First-principles data

TlHBr<sub>2</sub> (I4/mcm, No. 140), +4.5% [110]/[001] shear strain
functional: GLLB-SC
m<sub>h</sub>* (harmonic average over directions): 0.714 m₀

TiCoSi (P-62m, No. 189)
functional: LAK
DOS within ~0.2 eV of E<sub>F</sub>: 0.626 states/eV per atom

KOsO<sub>3</sub> (Pm-3m, No. 221)
functional: PET-OMat-S (machine-learned potential)
K<sub>0</sub>: 182 GPa

RuCo2NiAl2 (P3m1)
functional: r²SCAN
remark: doubtful
elastic stiffness coefficient c<sub>44</sub>: 85.67 GPa
orbital magnetic moment of the most magnetic element: 0.036 Bohr magnetons
polycrystalline Poisson's ratio ν (Hill average): 0.281
polycrystalline longitudinal sound velocity: 6.533 km/s
polycrystalline transverse sound velocity: 3.603 km/s
Debye temperature from elastic wave velocities: 524.3 K

NbNi (Pmma, No. 51), under uniaxial strain of +2.4% in the [001] direction
functional: TM
DOS within ~0.2 eV of E<sub>F</sub>: 1.064 states/eV per atom
⟨v<sub>F</sub>⟩: 2.975 10⁵ m/s

Co<sub>3</sub>Pb (Cmcm, No. 63)
functional: r²SCAN
remark: doubtful: it relaxed to a cell whose proportions differ from the given one's by over 8%; without LO-TO splitting
top zone-centre optical mode: 236 cm-1

ordered K<sub>2</sub>PtTe<sub>1.5</sub>Se<sub>0.5</sub> (Cm, No. 8), biaxially strained by +1.6% in the (100) plane
functional: GLLB-SC
m<sub>h</sub>* (harmonic average over directions): 0.515 m₀

ScB<sub>12</sub> (Fm-3m, No. 225)
functional: GGA-PBEsol
cell volume per atom: 7.7 Å^3/atom
measured: volume = 7.80 Å³/atom (diffraction)

Sn<sub>3</sub>Sb<sub>2</sub>Se<sub>6</sub> (P-31m, No. 162)
functional: GGA-PBEsol
cell volume per atom: 27.9 Å^3/atom

Al8SiCN4S2 (Amm2), -4.5% uniaxial strain along [100]
functional: MACE-MPA-0 (machine-learned potential)
cell volume per atom: 13.7 Å^3/atom

Eu<sub>2</sub>Pd<sub>2</sub>Ag (C2/c, No. 15)
functional: HSE
calculated band gap: 0.00 eV

36H-SiC (P3m1), +4.5% shear strain between [0001] and [11-20]
functional: HSE
m<sub>e</sub>*: 0.51 m₀
measured: unstrained SiC (phase not stated): electron mass = 0.6 m_e (mean value)